| Crystal | Symmetry | Case | Theory | Remark | Result | measured |
|---|---|---|---|---|---|---|
| Co3Pt2Ni3 | Pmmm | - | r2SCAN meta-GGA | - | volume 12.0 Å³ per atom | - |
| RhPt4Al5 | P4/m | (101) surface plane, 8.5-Å-thick slab | HSE06 hybrid DFT | - | density of states within about 0.2 eV of the Fermi level 0.240 states/eV per atom | - |
| SnGe2SiO8 | Cmmm | neutral Li interstitial, 24-site supercell | DFT (PBEsol) | - | largest shift of a host atom 0.166 Å | - |
| Hf3VFe8 | R3m | - | r2SCAN meta-GGA | doubtful | density of states within about 0.4 eV of the Fermi level 0.654 states/eV per atom; spin polarisation near the Fermi level -27.08 %; largest spin moment on one atom 2.505 μB | - |
| LiCdInSe3 | Cm | (010) surface, 10.5 Å film | rMS-RPBEl | - | calculated band gap 2.01 eV | - |
| alpha-arsenic telluride | - | Ta-on-As substitution (6-fold site), substituted fraction x = 1/12 | r2SCAN+D3(BJ) | - | lattice constant a 14.48 Å; lattice constant b 4.078 Å; lattice constant c 9.937 Å; mean distance from the doped site to its 6 nearest neighbours 2.801 Å; change in volume per atom -0.038 % | - |
| SnS | I4/m | (100) surface, 16.6 Å film | HSE06 hybrid DFT | - | electron affinity 3.68 eV | SnS (orthorhombic (GeS-type, Pnma)): electron affinity = 3.78 eV ((100) face, photoemission plus optical absorption) |
| Rb2NiBr4Cl2 | I4/mmm | (101) surface plane, 11.6-Å-thick slab | SG4 | doubtful: it includes the strain energy of another functional's geometry | surface energy 0.06 J/m² | - |